First-principles data

We ran r2SCAN meta-GGA on 4H-SiC and found that its volume is 10 Å^3/atom. Experiment gives SiC (R3m) a volume of 10.36 Å³/atom (diffraction).